DFT results

CsYZnSe3 in Cmcm by revPBE → volume 32.8 Å³ per atom; vs expt.: volume 29.82 Å³/atom (153 K, diffraction)
kagome-staircase nickel orthovanadate by PBE+U → volume 11.2 Å³ per atom; vs expt.: volume 10.74 Å³/atom (diffraction)
magnesium chromite in Cmcm by BLYP → volume 9.8 Å³ per atom; vs expt.: MgCr2O4 (Fd-3m): volume 10.33 Å³/atom (diffraction)
CaI2 in P-3m1 by r²SCAN → volume 42.6 Å³ per atom
monoclinic chromium monosulfide by r²SCAN → volume 16.7 Å³ per atom; vs expt.: CrS (P63/mmc): volume 14.81 Å³/atom (diffraction)
nickel monoxide in Fm$\bar{3}$m by PBE → volume 9.2 Å³ per atom; vs expt.: volume 9.12 Å³/atom (diffraction)
Sn$_{3}$Y$_{5}$ in P6$_{3}$/mcm by r²SCAN+D3 → volume 28.2 Å³ per atom; vs expt.: volume 28.03 Å³/atom (diffraction)
ferberite (iron(II) tungstate) by RPBE → volume 12.2 Å³ per atom; vs expt.: volume 11.31 Å³/atom (diffraction)
rocksalt europium(II) telluride by PBE → volume 34.7 Å³ per atom; vs expt.: volume 35.68 Å³/atom (diffraction)
monoclinic WCaSr$_{2}$O$_{6}$ by r²SCAN+D4 → volume 13.8 Å³ per atom; vs expt.: volume 13.84 Å³/atom (293 K, diffraction)
orthorhombic CaZrO3 in Pnma, on the r2SCAN structure by AFQMC (remark: in a supercell of 20 atoms, carried to the infinite crystal by the RPA) → volume 12.8 Å³ per atom; vs expt.: volume 12.87 Å³/atom (diffraction)
B33 PtHf by HSE06 → volume 18.6 Å³ per atom; vs expt.: PtHf (Pm-3m): volume 16.85 Å³/atom (diffraction)